HSE predicts that tetragonal LaZnSi (I-4m2, tetragonal) has a theoretical band gap of 0.0 eV.
r²SCAN predicts that Fe2Co (P-3m1) (+3% biaxial strain in the (0001) plane, other dimensions held) has a lowest optical phonon at the zone centre (negative if imaginary) of 192.6 cm⁻¹.
GGA-PBEsol predicts that orthorhombic Sc₃W₂Se (Immm, orthorhombic) has a lowest optical phonon at the zone centre (negative if imaginary) of -108.8 cm⁻¹.
r²SCAN gives Cs2NaRhF6 (Fm-3m) (+3% biaxial strain in the (001) plane) a density of 4.875 g/cm³, a mean distance to the nearest neighbour of 2.251 Å, a shortest distance from F to its first shell of neighbours of 1.998 Å, a longest distance from F to its first shell of neighbours of 2.009 Å and a strain normal to the (001) plane of -2.301 %.
PET-MAD-S 1.6 (machine-learned potential) gives Y2CdCu (P4/mmm) a formation energy of -0.3 eV/atom.
GGA-PBEsol gives Sc4Nb4Sn3Ge (I4mm) a volume of 20 Å³/atom.
mBEEF gives Hf2Ti2Al3 (P6/mmm) a volume of 18 Å³/atom.
evGW0@r²SCAN gives tetragonal Cs₂SbOF₅ (I4mm, tetragonal) a theoretical band gap of 7.2 eV.
r²SCAN gives AgSnSb (F-43m) (+1.5% uniaxial strain along [001]) an energy relative to the unstrained cell of 0.985 meV/atom and a uniaxial stress, positive in tension of 0.790 GPa.
Measurements on BP (zinc blende, F-43m) find a highest zone-centre phonon of 794 cm⁻¹ (300 K, Raman scattering). LDA predicts that wurtzite boron phosphide (P6₃mc, hexagonal) (remark: without LO-TO splitting) has a highest zone-center phonon frequency of 814 cm-1.
MS-PBEl predicts that monoclinic TaWRu₄Pt₂ (C2/m, monoclinic) has a formation energy of -0.3 eV/atom.
WC predicts that orthorhombic ordered SrMgSi₀.₅Ge₀.₅ (Pmc2₁, orthorhombic) has a volume of 25 Å³/atom.